DFT results

Task: estimate the PET-MAD-S 1.6 (machine-learned potential) result for Pb2In (I4/mmm).
Answer: elastic modulus C$_{11}$ 33.56 GPa, elastic modulus C$_{12}$ 44.42 GPa, elastic modulus C$_{13}$ 36.66 GPa, elastic modulus C$_{33}$ 60.92 GPa and elastic modulus C$_{44}$ 8.93 GPa

Q: What does DFT-PBE give for SnSrHf2O6 (Amm2)?
A: The calculated minimum vertical band gap is 3.434 eV.

When unstrained CdCl2 (R-3m) is measured, the band gap is 6.4 eV (single crystal, near-normal-incidence reflectance).
Task: estimate the PBE+D3(BJ) result for CdCl$_2$ (R-3m) (under uniaxial strain of +0.75% in the [1-100] direction).
Answer: calculated E$_g$ 3.41 eV

Task: estimate the DFT (LDA) result for Co$_3$GeSnS$_2$ (R-3m) (spin-unpolarized) (remark: doubtful: it includes the strain energy of another functional's geometry).
Answer: relative energy (reference: run with ferromagnetic initial moments) -0.39 meV per Co atom

In experiments on TeO2 (P43212), the volume is 14.70 Å³/atom (diffraction).
Task: estimate the DFT-PBE result for TeO2 (P43212).
Answer: atomic volume 15.7 Å^3/atom

Task: estimate the hybrid DFT (HSE06) result for Ba$_2$PbHfO$_6$ (P4/mmm).
Answer: calculated minimum vertical band gap 2.668 eV

Q: What does PBE+SOC give for SrScCu$_{10}$ (P6/mmm) (external pressure of 4 GPa)?
A: The density of states N(E) averaged over approximately E$_F$ ± 0.4 eV is 0.491 states/eV per atom.

Q: What does DFT (r2SCAN) give for TiTaC (P3m1)?
A: The density of states N(E) averaged over approximately E$_F$ ± 0.2 eV is 0.896 states/eV per atom and the Fermi velocity averaged over the Fermi surface is 2.839 10⁵ m/s.